With rev-vdW-DF2, we obtain for Sb₄SSe₃Te₂ in R3m (under biaxial strain of -3% in the (0001) plane) an atomic volume of 28 Å³ per atom. Calculations on Cr₄CoRh intermetallic in F4̄3m with r2SCAN yield an atomic volume of 12 Å³ per atom. With SevenNet-l3i5 (machine-learned potential), we obtain for HfZrSi4C6 in Cm an atomic volume of 12 Å³ per atom. With MACE-MPA-0 (machine-learned potential), we obtain for Sn₃GeO₈ in Immm (under biaxial strain of -2.4% in the (001) plane) an atomic volume of 11 Å³ per atom. With rev-vdW-DF2, we obtain for tin platinum telluride (SnPt₃Te₈) in P3̄m1 an atomic volume of 26 Å³ per atom. With r2SCAN, we obtain for Ta₂B (ditantalum boride) in I4/mcm (uniaxial strain ε = -1.5% along [100]) an atomic volume of 13 Å³ per atom. In the lab, unstrained Ta2B (I4/mcm) shows a volume of 13.56 Å³/atom (diffraction). With HSE12, we obtain for barium molybdenum sulfide (BaMoS₃) in Pm3̄m an atomic volume of 22 Å³ per atom. Calculations on alpha-Bi₂SeO₅ in Aem2 with PET-OMat-S+D3(BJ) (machine-learned potential) yield an atomic volume of 16 Å³ per atom. Experiment gives Bi2SeO5 (Aem2) a volume of 15.91 Å³/atom (293 K, diffraction). Calculations on kesterite copper zinc tin selenide with HSE06 yield an atomic volume of 23 Å³ per atom. In the lab, Cu2ZnSnSe4 (I-42m) shows a volume of 22.93 Å³/atom (diffraction). With HSEsol+SOC, we obtain for Ba2ZrTaO6 in Fm-3m an atomic volume of 14 Å³ per atom. Calculations on Sr3AlO4F in I4/mcm with PBEsol yield an atomic volume of 14 Å³ per atom. Calculations on Cr₃Ru₇ intermetallic in C2/m with PBEsol yield an atomic volume of 13 Å³ per atom. Calculations on titanium tin nitride (Ti₂SnN) in P6₃/mmc with PBEsol yield an atomic volume of 14 Å³ per atom. With BLYP, we obtain for elpasolite Cs2NaYBr6 in Fm-3m (-0.8% biaxial strain in the (001) plane) an atomic volume of 38 Å³ per atom. In the lab, unstrained Cs2NaYBr6 (Fm-3m) shows a volume of 36.12 Å³/atom (diffraction). With r2SCAN, we obtain for Rh2Pt5 in C2/m (+2% uniaxial strain along [100]) an atomic volume of 15 Å³ per atom. Calculations on magnesium hafnium nitride (MgHf₄N₅) in I4/m (uniaxial strain ε = -0.75% along [001]) with PBEsol yield an atomic volume of 11 Å³ per atom. With PBEsol, we obtain for K₅H₄Br in R3̄m an atomic volume of 25 Å³ per atom. With HSE06, we obtain for strontium lead telluride (SrPb₅Te₆) in C2/m (under biaxial strain of -1.5% in the (001) plane) an atomic volume of 35 Å³ per atom. Calculations on CoFe intermetallic in C2/m (under biaxial strain of +3% in the (001) plane) with EAM (force field) (remark: doubtful: this method may have relaxed the cell to another structure than the given one) yield an atomic volume of 11 Å³ per atom. When unstrained CoFe (Pm-3m) is measured, the volume is 11.66 Å³/atom (diffraction). With r2SCAN, we obtain for Nb2VNi in Ama2 (+1.6% uniaxial strain along [010]) an atomic volume of 15 Å³ per atom. With PBEsol, we obtain for barium gold phosphide (BaAuP) in P6̄m2 an atomic volume of 25 Å³ per atom. Calculations on GdSH in P6̄m2 with SCAN+rVV10 yield an atomic volume of 15 Å³ per atom. Calculations on ruthenium germanide (RuGe) in P6₃/mmc (initial structure: wurtzite) with r2SCAN yield an atomic volume of 18 Å³ per atom. Calculations on Cu₂Al₅ intermetallic in I4/mmm (under biaxial strain of -0.75% in the (100) plane) with r2SCAN yield an atomic volume of 14 Å³ per atom. Calculations on niobium molybdenum arsenide (NbMoAs₄) in P2/m with HSE12s yield an atomic volume of 17 Å³ per atom. Calculations on Pd₂Pb intermetallic in P6₃/mmc with PBEsol yield an atomic volume of 17 Å³ per atom. Calculations on SrAuGe2 in Cmcm (-1% biaxial strain in the (001) plane) with PBEsol yield an atomic volume of 22 Å³ per atom. Calculations on Hg2Cd3Se4Te in Imm2 (+1% biaxial strain in the (100) plane) with MACE-MPA-0 (machine-learned potential) yield an atomic volume of 32 Å³ per atom. With optB88-vdW, we obtain for RhGa₂ intermetallic in P4/mmm an atomic volume of 18 Å³ per atom. Calculations on magnesium mercury cadmium selenide (MgHgCdSe₃) in P3m1 with LDA yield an atomic volume of 27 Å³ per atom. With PET-OMAD-S (machine-learned potential), we obtain for Mg₄GaSn₅ intermetallic in P4/mmm (uniaxial strain ε = +1% along [110]) an atomic volume of 23 Å³ per atom. Calculations on Ba2Bi2Se7 in Imma with r2SCAN yield an atomic volume of 33 Å³ per atom.